First-principles data

crystal & space group & case & theory & result & expt. \\
\hline
Ca(IO3)2 & P21 & - & PBE & volume 18.8 A^3/atom & Ca(IO3)2 (P21/c): volume 15.66 Å³/atom (diffraction) \\
PtIBr & P-1 & - & r2SCAN+rVV10 & density 7.24 g/cm³; E_compound − E_competing phases 69 meV per atom; cohesive energy per atom 3.18 eV per atom & - \\
SrCrO2 & P4/mmm & start: r²SCAN & spin-polarised G0W0@r2SCAN (with PBEsol+U's spin-orbit coupling added) & G0W0 quasiparticle band gap including spin-orbit coupling (r2SCAN starting point) 1.08 eV; CBM spin splitting (G0W0+SOC, r²SCAN starting point) 0.00 eV; spin-orbit-corrected offset of the lowest empty d level above E_C in single-shot GW starting from r2SCAN 0.47 eV & - \\
CaCuN & I4/mmm & - & r2SCAN & ΔH_f -0.65 eV per atom & - \\
MnOCl2 & Immm & - & r2SCAN+rVV10 & density 3.47 g/cm³; cohesive energy per atom 3.58 eV per atom & - \\
LuAlB4 & Pbam & - & r2SCAN & density 6.95 g/cm³; E_compound − E_competing phases -42 meV per atom; cohesive energy per atom 5.99 eV per atom; D(E_F) 0.12 per eV per atom & - \\
chromium antimony triselenide & Pnma & - & PBE & calculated band gap 0.58 eV & band gap 0.7 eV (polycrystal, resistivity against temperature) \\
slaked lime & P21/c & - & r2SCAN+rVV10 & volume 9.3 A^3/atom & Ca(OH)2 (P-3m1): volume 10.97 Å³/atom (298 K, diffraction) \\